Task: estimate the DFT (PBEsol) result for hexagonal YIr₂In [P6₃/mmc].
Answer: average volume per atom 19.3 A^3/atom

Task: estimate the MACE-MPA-0 (machine-learned potential) result for tetragonal CrNi₂Al₃ [P4/mmm] (under biaxial strain of +2% in the (001) plane) (remark: not the ground state).
Answer: average volume per atom 12.7 A^3/atom

Q: What does r2SCAN+D3(BJ) give for C6H16CoN10O8 [P-1] (+1.2% biaxial strain in the (001) plane)?
A: The average volume per atom is 8.5 A^3/atom.
In experiments on unstrained C6H16CoN10O8 (P-1), the volume is 8.76 Å³/atom (193 K, diffraction).

Q: What does r2SCAN meta-GGA give for hexagonal Lu [P6₃/mmc]?
A: The average volume per atom is 29.0 A^3/atom.
Experiment gives Lu (P63/mmc) a volume of 29.69 Å³/atom (diffraction).

Q: What does WC give for cubic CaSiO3 perovskite [Pm-3m]?
A: The average volume per atom is 9.2 A^3/atom.
In the lab, CaSiO3 (P-1) shows a volume of 12.18 Å³/atom (diffraction).

Task: estimate the rVV10 result for triclinic C₁₂H₈N₂Te₄ [P1̄].
Answer: average volume per atom 13.1 A^3/atom

Q: What does DFT (PBEsol) give for Ba4Sb2S [I4/mmm]?
A: The average volume per atom is 42.0 A^3/atom.

Task: estimate the DFT (PBEsol) result for orthorhombic MnFeGe [Pmmn] (under biaxial strain of +1.6% in the (001) plane).
Answer: average volume per atom 12.9 A^3/atom

Task: estimate the DFT (PBEsol) result for monoclinic Sn₃SSeTe [C2] (remark: doubtful: it relaxed to a cell whose proportions differ from the given one's by over 8%).
Answer: average volume per atom 27.0 A^3/atom

Task: estimate the DFT (PBEsol) result for trigonal PbGeSeO₆ [P312] (-1.5% strain applied along the [0001] axis).
Answer: average volume per atom 12.7 A^3/atom

Q: What does rVV10 give for triclinic C₁₆H₄I₄P₄ [P1̄] (under 1.5 GPa pressure)?
A: The average volume per atom is 15.5 A^3/atom.

Q: What does DFT (PBEsol) give for tetragonal Nb₄Pt₅Pd [P4/mmm]?
A: The average volume per atom is 15.6 A^3/atom.

Q: What does DFT (PBEsol) give for tetragonal Zr₃GeO₈ [I4̄2m] (under 1.5 GPa pressure)?
A: The average volume per atom is 10.8 A^3/atom.
Experimentally, Zr3GeO8 (I-42m) at ambient pressure has a volume of 10.91 Å³/atom (diffraction).

Task: estimate the MACE-MPA-0 (machine-learned potential) result for cubic V [Im3̄m] (under biaxial strain of +2% in the (111) plane).
Answer: average volume per atom 13.3 A^3/atom
In experiments on unstrained V (Im-3m), the volume is 13.83 Å³/atom (298 K, diffraction).

Q: What does HSE06 hybrid DFT give for orthorhombic VB₄ [Immm]?
A: The average volume per atom is 7.7 A^3/atom.

Q: What does PET-MAD-S 1.6+D3(BJ) (machine-learned potential) give for LuTeF [Cmcm]?
A: The average volume per atom is 23.0 A^3/atom.

Q: What does HSE06 hybrid DFT give for orthorhombic B₄BiAsSb₂ [Amm2] (under biaxial strain of +0.8% in the (001) plane)?
A: The average volume per atom is 17.5 A^3/atom.

Task: estimate the DFT-LDA result for orthorhombic ordered Ga₀.₅Al₀.₅P₀.₅As₀.₅ [Pmm2].
Answer: average volume per atom 21.3 A^3/atom

Q: What does rVV10 give for monoclinic S₂As₂O₉ [P2₁/c]?
A: The average volume per atom is 13.9 A^3/atom.
In experiments on it, the volume is 14.13 Å³/atom (diffraction).

Task: estimate the DFT (PBEsol) result for scheelite-type LuVO₄ [I4₁/a] (under biaxial strain of -3.6% in the (110) plane).
Answer: average volume per atom 10.8 A^3/atom
In experiments on unstrained LuVO4 (I41/amd), the volume is 12.80 Å³/atom (298 K, diffraction).

Task: estimate the HSE06 hybrid DFT result for tetragonal Pd₆AuCu [P4/mmm].
Answer: average volume per atom 14.9 A^3/atom

Q: What does r2SCAN+D3(BJ) give for trigonal NbW₂S₈ [P3̄m1]?
A: The average volume per atom is 24.2 A^3/atom.

Q: What does r2SCAN+D3(BJ) give for monoclinic C₄H₆O₂ [P2₁/c] (under 6 GPa pressure)?
A: The average volume per atom is 6.7 A^3/atom.
In experiments on C4H6O2 (P21/c) at ambient pressure, the volume is 8.96 Å³/atom (180 K, diffraction).

Task: estimate the r2SCAN meta-GGA result for tetragonal Ta₅AgIn₄ [P4/mmm] (under 8 GPa pressure).
Answer: average volume per atom 18.1 A^3/atom